hexagonal SiSn [P63mc] by GGA-PBEsol (remark: without LO-TO splitting) → highest zone-center phonon frequency 343 cm⁻¹
orthorhombic PbSiO3 [Pmmn] by DFT-LDA → mean electron effective mass 0.46 electron masses
orthorhombic Ta3W2Nb [Cmmm] by PET-OMat-S (machine-learned potential) → volume 17 Å³ per atom
orthorhombic Al5As4Sb [Imm2] by HSE → longest distance from Al to its first shell of neighbours 2.642 Å
tetragonal HgIn2S4 [I-4] by GGA-PBEsol → formation energy -0.5 eV per atom
trigonal LiPbCoH6 [P3m1] by MACE-MPA-0 (machine-learned potential) → bulk modulus 42 GPa
trigonal Nb2Co4Pt3 [P-3m1] by r²SCAN (remark: doubtful: the cell is unstable against strain in DFT) → shear modulus (Hill average) 57.66 GPa, Young's modulus (Hill average) 158.9 GPa, elastic constant C11 369.5 GPa, elastic constant C12 162.5 GPa, elastic constant C13 118.0 GPa, elastic constant C33 421.4 GPa
AuAg [R-3m] by GGA-PBEsol → bulk modulus 148 GPa
ScAg2AsS4 [P2/m] by GGA-PBEsol (remark: without LO-TO splitting) → highest zone-center phonon frequency 296 cm⁻¹
rhombohedral Mo2SnB [R3m] by PET-OMat-S (machine-learned potential) → formation energy -0.1 eV per atom
Y2Zn2Tl [P4/mbm] by GGA-PBEsol → bulk modulus 70 GPa
orthorhombic IrNi6Cu5 [Immm] by SevenNet-l3i5 (machine-learned potential) → lowest optical phonon at the zone centre (negative if imaginary) 85.46 cm⁻¹
Cr4AgZnTe8 [F-43m] by PET-OMat-S (machine-learned potential) → volume 27 Å³ per atom
tetragonal LaZnAl2Ge [I4mm] by optB86b-vdW → density of states within about 0.2 eV of the Fermi level 0.512 states/eV per atom
orthorhombic Sb2GaPAs2 [Imm2] by r²SCAN (remark: doubtful: it relaxed to a cell whose proportions differ from the given one's by over 8%) → volume 28 Å³ per atom
rhombohedral Sc3In2Al2N7 [R3m] by r²SCAN → formation energy -1.2 eV per atom
monoclinic Pd3Co2In2 [C2/m], ε_biax = +3% in the (100) plane, all other strains zero by r²SCAN → density of states within about 0.2 eV of the Fermi level 0.495 states/eV per atom, spin polarisation near the Fermi level -34.59 %, largest spin moment on one atom 1.958 μB
Cs2BaPb2Te4 [C2/m], +2.4% shear strain between [001] and [010] by GGA-PBEsol → mean electron effective mass 0.25 electron masses
tetragonal NiMn [P4/mmm] by DFT-LDA → net magnetic moment 0.0 μB per atom
Zr2WGe6 [C222] by r²SCAN → formation energy -0.3 eV per atom
cubic USi3 [Pm-3m], biaxial ε∥ = +0.5%, (001) plane by LDA+SOC → volume 16 Å³ per atom [expt.: unstrained USi3 (Pm-3m): volume = 16.36 Å³/atom (diffraction)]
monoclinic Fe3PtNi4 [C2/m], biaxial ε∥ = -4.5%, (010) plane by TM → density of states within about 0.2 eV of the Fermi level 0.677 states/eV per atom, spin polarisation near the Fermi level -51.83 %, largest spin moment on one atom 2.784 μB
orthorhombic Au7AgCuSn3 [Imm2] by LAK → density of states within about 0.4 eV of the Fermi level 0.306 states/eV per atom
cubic Ti4B3C [Pm-3m] by r²SCAN → density of states within about 0.2 eV of the Fermi level 0.484 states/eV per atom